DFT results

r²SCAN predicts that Ti2ZnC (space group P63/mmc) has a shear modulus G of 77 GPa and an elastic modulus of 194 GPa.
r2SCAN+U gives 6H-cesium manganese fluoride a shear modulus G of 26 GPa and an elastic modulus of 67 GPa.
r²SCAN predicts that Au₂CdSn (space group No. 6) has a shear modulus G of 12 GPa and an elastic modulus of 35 GPa.
r²SCAN gives Ca₇Ru₁₆VO₄₈ (space group No. 162) a shear modulus G of 51 GPa and an elastic modulus of 133 GPa.
r²SCAN predicts that Ba₃BiO (space group No. 221) has a shear modulus G of 23 GPa and an elastic modulus of 58 GPa.
r²SCAN predicts that Zr2C (space group R-3m) has a shear modulus G of 64 GPa and an elastic modulus of 164 GPa.
PBEsol gives La17Sc6SbO36 (space group P1) a shear modulus G of 42 GPa and an elastic modulus of 114 GPa.
Experimentally, ZnP2 (P43212) has a shear modulus of 39.3 GPa (by ultrasound, on a single crystal). r2SCAN+rVV10 gives α-zinc diphosphide a shear modulus G of 47 GPa and an elastic modulus of 118 GPa.